First-principles data

compound, symmetry, case, theory, V/N [Å3/atom], measured
Ti16Ge4CN7, Pm, no spin, DFT-r2SCAN, 12, -
BaPd2Cd3, P6/mmm, -, r2SCAN+rVV10, 23, -
triclinic Ag₈F₄₈MoV₇, "P1̄, no. 2", -, DFT-r2SCAN, 14, -
orthorhombic strontium zirconium selenide (SrZrSe₃), "Pnma, no. 62", -, r2SCAN+rVV10, 26, -
AsS2, C2, -, DFT-r2SCAN, 25, -
cubic AlNZr₃, "Pm3̄m, no. 221", -, r2SCAN+rVV10, 18, -
ReAl15C8, P3m1, -, DFT-r2SCAN, 13, -
monoclinic potassium hafnium fluoride (K₂HfF₆), "C2/c, no. 15", -, r2SCAN+rVV10, 14, -
tetragonal Ac₅SrTe₈, "I4̄, no. 82", -, r2SCAN+rVV10, 35, -
tetragonal Ge₂InLa₂, "P4/mbm, no. 127", -, DFT-r2SCAN, 27, -
LaPd2Pt3, P6/mmm, -, DFT (LDA), 18, -
monoclinic KLaO₃Pd, "C2/m, no. 12", -, DFT-r2SCAN, 16, "volume 15.97 Å³/atom (294 K, diffraction)"
monoclinic BaCuFTe, "P2₁/m, no. 11", spin-unpolarized, r2SCAN+rVV10, 23, -
rhombohedral FLa₄N₃, "R3̄m, no. 166", -, DFT-r2SCAN, 18, -
karrooite (magnesium dititanate), "Cmcm, no. 63", -, DFT-HSE06, 11, volume 11.37 Å³/atom (diffraction)
tetragonal BeNi₂, "I4/mmm, no. 139", -, DFT-r2SCAN, 9, -